Compound; Space group; System; Method; Result; measured
Zn2SSe; Pm; Cl substituting for S (site 1 of 3), 1 in 6; DFT-r2SCAN; "lattice constant a 6.822 Å; lattice constant b 3.957 Å; lattice constant c 9.652 Å; mean distance from the doped site to its 4 nearest neighbours 2.559 Å; change in volume per atom 2.926 %"; -
LuScS2Br2; Pmm2; -; r2SCAN+D3(BJ); "lattice constant a 3.841 Å; lattice constant b 5.177 Å; lattice constant c 8.009 Å; density 4.629 g/cm³; mean distance to the nearest neighbour 2.632 Å; mean spacing of the layers 8.009 Å"; -
rhombohedral VCo2Si3; R3m, #160; Pt on the Co site (Pt_{Co}) (next to 7 Si and 1 V), site fraction 1/8; DFT-r2SCAN; "lattice constant a 3.780 Å; lattice constant c 19.22 Å; mean distance from the doped site to its 8 nearest neighbours 2.476 Å; change in volume per atom 2.764 %"; -
tetragonal Zr6AuAg; I4/mmm, #139; -; DFT-r2SCAN; "lattice constant a 4.544 Å; lattice constant c 16.71 Å; density 8.200 g/cm³; mean distance to the nearest neighbour 3.044 Å; shortest distance between two atoms 3.007 Å"; -
V2AlC MAX phase; -; Zr on the vanadium site (Zr_{V}), site fraction 1/16; DFT-r2SCAN; "lattice constant a 2.910 Å; lattice constant c 13.24 Å; mean distance from the doped site to its 3 nearest neighbours 2.195 Å; change in volume per atom 2.844 %"; -
trigonal CaIn2Ge2; P-3m1, #164; Na on the Ca site (NaCa), site fraction 1/6; DFT-r2SCAN; "lattice constant a 4.431 Å; lattice constant c 7.386 Å; mean distance from the doped site to its 6 nearest neighbours 3.126 Å; change in volume per atom 0.209 %"; -
hexagonal SrZn5; P6/mmm, #191; Zr on the Sr site (ZrSr), site fraction 1/6; DFT-r2SCAN; "lattice constant a 5.410 Å; lattice constant c 4.182 Å; mean distance from the doped site to its 18 nearest neighbours 3.228 Å; change in volume per atom -2.933 %"; -
rhombohedral Sb2SSe2; R3m, #160; Br on the S site (BrS), site fraction 1/7; r2SCAN+D3(BJ); lattice constant a 4.052 Å; -
moganite (SiO2); C2/c, #15; Yb on the Si site (YbSi) (site 2 of 2), site fraction 1/12; DFT-r2SCAN; "lattice constant a 13.70 Å; lattice constant b 5.126 Å; lattice constant c 8.825 Å; mean distance from the doped site to its 4 nearest neighbours 2.024 Å; change in volume per atom 7.428 %"; -
cubic CaMgAl4; F-43m, #216; Cd on the Al site (CdAl), doped with 6.25% cadmium; DFT-r2SCAN; "lattice constant a 7.850 Å; mean distance from the doped site to its 6 nearest neighbours 2.834 Å; change in volume per atom 1.173 %"; -
tetragonal V5Sb4; I4/m, #87; -; DFT-r2SCAN; "lattice constant a 9.826 Å; lattice constant c 3.465 Å"; a = 9.81, c = 3.5 Å (Ti5Te4 type)
tetragonal Ca2Cu3ZnGe4; P-4m2, #115; -; DFT-r2SCAN; "lattice constant a 4.110 Å; lattice constant c 10.42 Å"; -
S; P3221; -; DFT-r2SCAN; "lattice constant a 4.660 Å; lattice constant c 4.393 Å"; -
Mo3Ir; Pm-3n; Hf substituting for Ir, 1 in 8; DFT-r2SCAN; "lattice constant a 4.994 Å; mean distance from the doped site to its 12 nearest neighbours 2.828 Å; change in volume per atom 1.226 %"; -
beta-TaNO; P21/c; -; DFT-r2SCAN; "lattice constant a 4.980 Å; lattice constant b 5.042 Å; lattice constant c 5.196 Å"; a = 4.967, b = 5.035, c = 5.183 Å (baddeleyite (monoclinic), 300 K, powder XRD, on the paper's own axes)
monoclinic ZrGeO4; C2/c, #15; Ta on the Zr site (TaZr), site fraction 1/4; DFT-r2SCAN; "lattice constant a 6.888 Å; lattice constant b 10.47 Å; lattice constant c 4.873 Å; mean distance from the doped site to its 8 nearest neighbours 2.171 Å; change in volume per atom -1.217 %"; -
ZrPtGe; Pnma; -; DFT-r2SCAN; "lattice constant a 6.696 Å; lattice constant b 3.987 Å; lattice constant c 7.699 Å; density 11.60 g/cm³; mean distance to the nearest neighbour 2.617 Å; shortest distance between two atoms 2.534 Å"; a = 6.658, b = 3.975, c = 7.665 Å (295 K, diffraction, on the paper's own axes)
VPt2S4Te2; C2/m; -; r2SCAN+D3(BJ); "lattice constant a 18.80 Å; lattice constant b 3.551 Å; lattice constant c 5.836 Å; density 7.060 g/cm³; mean distance to the nearest neighbour 2.453 Å; β of the conventional cell 95.48 °"; -
rhombohedral MgPd5; R32, #155; Ag on the Pd site (AgPd) (next to 2 Mg and 10 Pd), site fraction 1/20; DFT-r2SCAN; "lattice constant a 4.817 Å; lattice constant c 13.67 Å; mean distance from the doped site to its 12 nearest neighbours 2.800 Å; change in volume per atom 0.653 %"; -
orthorhombic WMo2VTe8; Pmm2, #25; -; rVV10; "lattice constant a 3.607 Å; lattice constant b 14.06 Å; lattice constant c 6.276 Å"; -
monoclinic Co3PdNi6; P21/m, #11; -; DFT-PBEsol; "lattice constant a 7.861 Å; lattice constant b 3.498 Å; lattice constant c 7.903 Å"; -
orthorhombic La2RhCo3As4; C222, #21; -; DFT-r2SCAN; "lattice constant a 6.010 Å; lattice constant b 6.015 Å; lattice constant c 9.488 Å"; -
Heusler MnFe2Si; -; Cr on the Mn site (CrMn), site fraction 1/8; DFT-PBEsol; "lattice constant a 5.520 Å; mean distance from the doped site to its 8 nearest neighbours 2.371 Å; change in volume per atom 0.036 %"; -
triclinic ordered PbSn2S0.5Se2.5; P1, #1; Cl on the Se site (ClSe) (site 3 of 5), site fraction 1/10; DFT-PBEsol; "lattice constant a 4.228 Å; lattice constant b 7.354 Å; lattice constant c 11.16 Å; mean distance from the doped site to its 6 nearest neighbours 3.079 Å; change in volume per atom 0.995 %"; -
monoclinic RuCo2CuAl4; C2/m, #12; Mn on the Co site (MnCo), site fraction 1/8; DFT-r2SCAN; "lattice constant a 5.644 Å; lattice constant b 5.645 Å; lattice constant c 6.749 Å; mean distance from the doped site to its 8 nearest neighbours 2.452 Å; change in volume per atom 0.206 %"; -
Ni2BiS; Pmma; -; r2SCAN+rVV10; "lattice constant a 5.408 Å; lattice constant b 3.953 Å; lattice constant c 6.569 Å; density 8.476 g/cm³; mean distance to the nearest neighbour 2.283 Å; mean spacing of the layers 6.569 Å"; -
RuN2; Pnnm; H substituting for N, 1 in 16; DFT-r2SCAN; "lattice constant a 4.071 Å; lattice constant b 4.888 Å; lattice constant c 2.713 Å; mean distance from the doped site to its nearest neighbour 1.082 Å; change in volume per atom 0.233 %"; -
monoclinic Ba3Pd2Zn4; C2/m, #12; -; DFT-r2SCAN; "lattice constant a 12.15 Å; lattice constant b 4.476 Å; lattice constant c 9.142 Å"; -
rhombohedral AgInS2; R3m, #160; Sn on the In site (SnIn), doped with 25% tin; DFT-PBEsol; "lattice constant a 3.815 Å; lattice constant c 20.66 Å; mean distance from the doped site to its 7 nearest neighbours 2.756 Å; change in volume per atom 1.580 %"; -
monoclinic ordered W0.5Mo4.5Ge3; C2, #5; Nb on the Mo site (NbMo) (6-fold site), site fraction 1/18; DFT-r2SCAN; "lattice constant a 11.04 Å; lattice constant b 9.846 Å; lattice constant c 4.993 Å; mean distance from the doped site to its 6 nearest neighbours 2.620 Å; change in volume per atom 0.494 %"; -
GaAlBAs3; Pm; In substituting for Ga (site 1 of 2), 1 in 4; DFT-r2SCAN; "lattice constant a 6.689 Å; lattice constant b 3.811 Å; lattice constant c 9.428 Å; mean distance from the doped site to its 4 nearest neighbours 2.529 Å; change in volume per atom 2.262 %"; -
triclinic Lu4Hf3O12; P-1, #2; -; DFT-HSE06; "lattice constant a 6.244 Å; lattice constant b 6.271 Å; lattice constant c 6.458 Å"; -